DFT results

Compound	Space group	Functional	V/N [Å³ per atom]	measured
Nowotny–Juza CdLiP	-	B3LYP	19.6	-
Pb4B2O10S	P2_1/c	r2SCAN meta-GGA	14.7	volume = 14.55 Å³/atom (294 K, diffraction)
tetragonal Pt2Si	-	r2SCAN meta-GGA	15.4	volume = 15.49 Å³/atom (diffraction)
rhombohedral B4C	R-3m	DFT-LDA	7.2	-
K2SiO3	P2_1/c	DFT (PBEsol)	16.6	volume = 16.80 Å³/atom (diffraction)
rock-salt EuTe	Fm-3m	AM05	32.9	volume = 35.68 Å³/atom (diffraction)
orthorhombic Sb2Se3	Pnma	HSE06 hybrid DFT	29.5	volume = 27.09 Å³/atom (diffraction)
alpha-Na2B4O7	P-1	BEEF-vdW	11.7	volume = 11.34 Å³/atom (298 K, diffraction)
Li2B4O7	I4_1cd	PBE+D3	9.0	volume = 8.89 Å³/atom (diffraction)
CsNO3	P31	rev-vdW-DF2	17.4	volume = 17.70 Å³/atom (diffraction)
MnNa2Ge2Se6	I4/mcm	vdW-DF-cx	25.4	volume = 26.19 Å³/atom (153 K, diffraction)
CaAl4O7	C2/c	rVV10	12.8	volume = 12.32 Å³/atom (diffraction)
β-RuP4	-	DFT-LDA	15.1	volume = 15.44 Å³/atom (diffraction)
AgIO3	Pca2_1	DFT (PBE)	16.8	volume = 15.94 Å³/atom (diffraction)
zinc-blende BeS	F-43m	DFT (PBEsol)	14.2	-
B2 AgMg	-	r2SCAN meta-GGA	18.0	volume = 17.64 Å³/atom (diffraction)
rock-salt RbF	Fm-3m	PET-OMat (a learned potential that was trained on PBE), at its own relaxed structure and not DFT's	23.6	volume = 22.43 Å³/atom (diffraction)
Pb2O3	P2_1/c	SCAN	15.5	volume = 15.28 Å³/atom (diffraction)
CuSe3Br	Pmna	PBE+D3	24.2	volume = 24.80 Å³/atom (diffraction)
KZn4B3O9	P2/c	HSE06+D3	12.4	volume = 12.70 Å³/atom (diffraction)
A-type Ce2O3	-	rVV10	15.8	Ce2O3 (P321): volume = 15.80 Å³/atom (diffraction)
HgCs2Se2	Pbam	DFT (PBE)	43.7	volume = 39.83 Å³/atom (100 K, diffraction)
HgF	I4/mmm	B3LYP	21.0	volume = 18.25 Å³/atom (diffraction)
ScPd	Pm-3m	r2SCAN meta-GGA	17.9	volume = 17.69 Å³/atom (diffraction)